When B1 La1 Pd3 (Pm-3m, cubic) is calculated with HISS, the cell volume per atom is 17 Å³ per atom. In experiments on B1 La1 Pd3 (Pm-3m), the volume is 15.13 Å³/atom (diffraction).

We ran DFT (PBEsol) on Ge1 Ti8 (I4/mmm, tetragonal) and found that its cell volume per atom is 16 Å³ per atom.